First-principles data

crystal; space group; experiment; theory; result
U2N2Se; P-3m1; ordered moment 2.3 μB (for U, 4 K, neutron diffraction); GGA-PBE; "largest site-resolved magnetic moment 1.49 μB; magnetization 0.53 T; spin polarization ratio at the Fermi energy (absolute value) 94 %; FM stabilisation energy against the most favourable competing order 1 meV per magnetic atom"
CsVI3; P63/mmc; -; r²SCAN; computed minimum direct energy gap 2.20 eV
Fe3Cr7O16; P1; -; r²SCAN+U; calculated density 5.05 g/cm³
ZrPd2Zn; P63/mmc; -; GGA-PBEsol; formation energy from the elements -0.66 eV atom⁻¹
CsCl-type YAl; -; YAl (Cmcm): density 3.921 g/cm³ (X-ray density); r²SCAN; "calculated density 4.12 g/cm³; decomposition energy (negative if stable) 41 meV atom⁻¹; cohesive energy Ec 4.29 eV atom⁻¹; DOS at EF 0.32 per eV per atom"
PtCOI2; P-1; -; r²SCAN+D4; total magnetic moment per atom 0.00 μB per atom
Rb3Mn2Br7; I4/mmm; -; r²SCAN+U+rVV10; formation energy from the elements -1.64 eV atom⁻¹
AuIrF8; P21; -; GGA-PBE; formation energy from the elements -1.31 eV atom⁻¹